First-principles data

Calculations on Cu in Fm-3m (-1.5% biaxial strain in the (001) plane) with DFT-PBEsol yield a bulk resistivity × MFP, basal plane of 6.478 10⁻¹⁶ Ω m², a product of resistivity and electron mean free path along the c direction of 6.372 10⁻¹⁶ Ω m² and an energy difference ΔE with respect to the unstrained lattice of 3.147 meV/atom. Calculations on titanium molybdenum nitride (TiMoN) in I4$_{1}$md, tetragonal with PET-OMat-S (machine-learned potential) yield a formation energy per atom of -0.86 eV/atom. With Stillinger-Weber (force field), we obtain for cubic ZnTe an average volume per atom of 28.4 Å3/atom. Measurements on it find a volume of 28.22 Å³/atom (diffraction). With DFT-PBE, we obtain for zinc mercury telluride (ZnHgTe$_{2}$) in P$\bar{4}$m2, tetragonal an average volume per atom of 33.0 Å3/atom. Calculations on β′-MgAg (+3% (001) biaxial strain) with DFT (LDA) (remark: doubtful: the k-mesh, or the interpolation on it, may be too coarse) yield an avg. in-plane stress (+ = tension) of 3.105 GPa. Calculations on intermetallic TiTaRe$_{2}$ in P4mm, tetragonal with PET-OMat-S (machine-learned potential) yield a formation energy per atom of -0.22 eV/atom. With DFT-r2SCAN, we obtain for intermetallic IrRhAg$_{2}$ in P3m1, trigonal a direction-averaged ρλ of 8.079 10⁻¹⁶ Ω m², a bulk resistivity × MFP, basal plane of 6.666 10⁻¹⁶ Ω m², a product of resistivity and electron mean free path along the c direction of 14.03 10⁻¹⁶ Ω m², a Poisson's ratio (Hill) of 0.334, an aggregate compressional wave velocity V$_{P}$ of 4.417 km/s and a transverse elastic wave velocity in the polycrystal of 2.204 km/s. Calculations on zinc-blende CdTe in F-43m with DFT-PBE yield a calculated smallest direct gap of 0.740 eV. Measurements on it find a band gap of 1.49 eV (300 K). Calculations on wurtzite MgSe in P63mc with DFT-PBEsol yield a bulk modulus of 48 GPa. When MgSe (Fm-3m) is measured, the bulk modulus is 62.8 GPa (powder, energy-dispersive X-ray diffraction under pressure). With DFT-PBEsol, we obtain for cassiterite (SnO$_{2}$) (-1% (001) biaxial strain) an average electron effective mass of 0.18 m0. Measurements on unstrained SnO2 (P42/mnm) find an electron mass of 0.3 m_e (density-of-states). Calculations on ScGaN2 in R-3m with PET-OMat-S (machine-learned potential) yield an average volume per atom of 10.7 Å3/atom. With PET-MAD-S 1.6 (machine-learned potential), we obtain for anti-CdI2-type Ta$_{2}$C (ε$_{biax}$ = -3.6% in the (0001) plane, all other strains zero) an energy difference ΔE with respect to the unstrained lattice of 64.61 meV/atom and an avg. in-plane stress (+ = tension) of -22.31 GPa. Calculations on molybdenum phosphide (MoP$_{2}$) in P6/mmm, hexagonal with DFT-PBE yield a mean density of states in a window of roughly ±0.2 eV centred on E$_{F}$ of 0.640 states/eV per atom and an average electron speed at the Fermi level of 5.552 10⁵ m/s. Calculations on α-Ca with WC yield a mean density of states in a window of roughly ±0.2 eV centred on E$_{F}$ of 1.208 states/eV per atom, an average electron speed at the Fermi level of 3.979 10⁵ m/s, an unscreened plasma energy averaged over polarisation directions of 4.427 eV and a direction-averaged ρλ of 11.14 10⁻¹⁶ Ω m². With LDA (VWN), we obtain for BaAlGeH in P3m1, trigonal (-2% (0001) biaxial strain) an average electron effective mass of 0.27 m0. Calculations on B1 NbC (at a pressure of 6 GPa) with PET-OMAD-S (machine-learned potential) yield a bulk modulus of 296 GPa. In experiments on NbC (Fm-3m) at ambient pressure, the bulk modulus is 300 GPa (room-temperature experiment of Brown et al. 1966). Calculations on strontium calcium zinc nitride (SrCa$_{3}$Zn$_{2}$N$_{4}$) in Amm2, orthorhombic with DFT-PBEsol (remark: doubtful) yield a one-third of the trace of the high-frequency dielectric tensor of 6.500 and an orientationally averaged refractive index in the long-wavelength limit of 2.550. With DFT-PBEsol, we obtain for B1 MgO (at a pressure of 6 GPa) (remark: without LO-TO splitting) an ω$_{max}$(Γ) of 425 cm-1. Experiment gives MgO (rocksalt, Fm-3m) at ambient pressure a highest zone-centre phonon of 401 cm⁻¹ (powder, IR absorption). With PET-OMAD-S (machine-learned potential), we obtain for GaInBP$_{3}$ in P3m1, trigonal a G$_{Hill}$ of 35.06 GPa, a Young's modulus E in the Hill approximation of 92.47 GPa, an elastic stiffness c11 of 130.3 GPa, an elastic stiffness c12 of 50.78 GPa, an elastic stiffness c13 of 53.91 GPa and an elastic stiffness c33 of 202.6 GPa. With GFN1-xTB (tight binding), we obtain for c-BN an empirically predicted hardness H$_{V}$ of 54.27 GPa, an aggregate compressional wave velocity V$_{P}$ of 15.76 km/s, a transverse elastic wave velocity in the polycrystal of 10.13 km/s and an elastic Debye temperature θ$_{D}$ of 1835 K. In experiments on it, the Knoop hardness is 47 GPa (cubic, HK0.1 load), the longitudinal speed of sound is 16365 m/s (cubic, polycrystal, sintered single-phase compact), the transverse speed of sound is 10780 m/s, or 10.78 km/s (zinc blende, average calculated from measured elastic moduli) and the Debye temperature is 1700 K (zincblende, derived from infrared spectrum, infrared spectroscopy). Calculations on lonsdaleite-type Sn with GFN1-xTB (tight binding) yield an average volume per atom of 34.5 Å3/atom. Experiment gives Sn (I41/amd) a volume of 27.05 Å³/atom (diffraction). With PET-OMat-S (machine-learned potential), we obtain for wurtzite AlN (+1% (0001) biaxial strain) a lattice thermal conductivity (κ$_{xx}$ + κ$_{yy}$ + κ$_{zz}$)/3 at 300 K of 239.1 W/(m·K), a phonon thermal conductivity κ$_{ph}$ in the plane normal to c at 300 K of 246.2 W/(m·K), a c-axis phonon thermal conductivity κ$_{ph}$ at T = 300 K of 224.7 W/(m·K) and an orientation-averaged phonon thermal conductivity at 300 K for isotopically pure material of 239.3 W/(m·K). Measurements on unstrained AlN (P63mc) find a thermal conductivity of 170 W/(m K) (packaging ceramic), a thermal conductivity of 170 W/(m K) (packaging material) and a thermal conductivity of 285 W/(m K) (295 K). With DFT-r2SCAN, we obtain for face-centered cubic Pd (under +2.25% shear between [110] and [001]) an electron-phonon resistivity at 300 K of 9.6 μΩ-cm. As measured, unstrained Pd (Fm-3m) has a resistivity of 10.73 μΩ cm (polycrystal, 298 K). With DFT (LDA), we obtain for Ti$_{2}$CGe MAX phase in P6$_{3}$/mmc, hexagonal (at a pressure of 3 GPa) a mean density of states in a window of roughly ±0.2 eV centred on E$_{F}$ of 0.377 states/eV per atom. Calculations on HfTa3Al2C2 in P3m1 (on the lattice of HfZr3Al2C2) with DFT-r2SCAN yield a mean density of states in a window of roughly ±0.2 eV centred on E$_{F}$ of 0.415 states/eV per atom. With DFT-r2SCAN, we obtain for bcc Ta (at a pressure of 8 GPa) an average volume per atom of 17.5 Å3/atom. Experimentally, Ta (Im-3m) at ambient pressure has a volume of 18.06 Å³/atom (diffraction). Calculations on LaZn5 in P6/mmm with DFT-PBEsol yield a crystal density of 7.404 g/cm3, a mean NN distance of 2.691 Å, an a-axis lattice constant of 5.355 Å, a lattice constant c of 4.207 Å and an average La-site bond length (18 nearest neighbors) of 3.300 Å. As measured, it has a = 5.43, c = 4.23 Å (Zn5Ca type). With DFT-PBE, we obtain for Sr$_{4}$Se$_{3}$O in Pm$\bar{3}$m, cubic (remark: doubtful: the cell and its end members may not have kept one structure) an excess enthalpy over a mechanical mixture of Fm$\bar{3}$m SrO and Fm$\bar{3}$m SrSe of 213.7 meV/atom. With DFT-r2SCAN, we obtain for intermetallic FeAg$_{3}$ in Pm$\bar{3}$m, cubic (remark: not the ground state; doubtful: it includes the strain energy of another functional's geometry) a formation energy per atom of 0.38 eV/atom. With DFT-PBEsol, we obtain for potassium indium selenide (KInSe$_{2}$) in I4/mcm, tetragonal (remark: without LO-TO splitting) an ω$_{max}$(Γ) of 229 cm-1. With DFT-PBE, we obtain for rock-salt LaS in Fm-3m (remark: without LO-TO splitting) an ω$_{max}$(Γ) of 251 cm-1. Calculations on intermetallic Ag$_{2}$CuRu in P3m1, trigonal with revPBE yield a calculated bandgap of 0.00 eV.